| Compound | Space group | System | Functional | Remark | Result | expt. |
|---|---|---|---|---|---|---|
| Ca2CoO3 | P-3m1 | on the lattice of Ca2MnO3 | TASK | - | largest local magnetic moment (spin contribution) 2.696 Bohr magnetons | - |
| ilmenite NiTiO3 | R-3 | -1.5% uniaxial strain along [0001], other dimensions held | r²SCAN+rVV10 | not the ground state | largest local magnetic moment (spin contribution) 1.646 Bohr magnetons; energy relative to the unstrained structure 2.085 meV atom⁻¹; uniaxial stress σ (positive in tension) -4.516 GPa | unstrained NiTiO3 (R-3): ordered moment = 2.25 μB (powder, for Ni, neutron diffraction) |
| RbCrF6 | R-3 | -3.6% biaxial strain in the (0001) plane, other dimensions held | LDA+U | - | largest local magnetic moment (spin contribution) 1.067 Bohr magnetons; mean in-plane stress σ∥ (positive = tensile) -4.179 GPa | - |
| La2CrMoO8 | #5 | uniaxial strain ∥ [001]: +1% | r²SCAN | - | largest local magnetic moment (spin contribution) 1.612 Bohr magnetons | - |
| FeAuF6 | #148 | +1.6% equibiaxial strain in (10-10), other strain components zero | GGA-PBEsol | - | largest local magnetic moment (spin contribution) 3.464 Bohr magnetons; energy relative to the unstrained structure 1.308 meV atom⁻¹; mean in-plane stress σ∥ (positive = tensile) 0.871 GPa | - |
| K2CuF2Br2 | C2/m | - | PBEsol+SOC | - | largest local magnetic moment (spin contribution) 0.592 Bohr magnetons; maximum absolute m_orb over all atomic sites 0.102 Bohr magnetons | - |
| GdGa3O6 | #146 | +2.4% [0001] uniaxial strain, lateral dimensions fixed | GGA-PBEsol | - | largest local magnetic moment (spin contribution) 6.835 Bohr magnetons; energy relative to the unstrained structure 4.442 meV atom⁻¹; uniaxial stress σ (positive in tension) 5.440 GPa | - |
| MnPdO4 | #2 | - | HSE | - | largest local magnetic moment (spin contribution) 2.809 Bohr magnetons | - |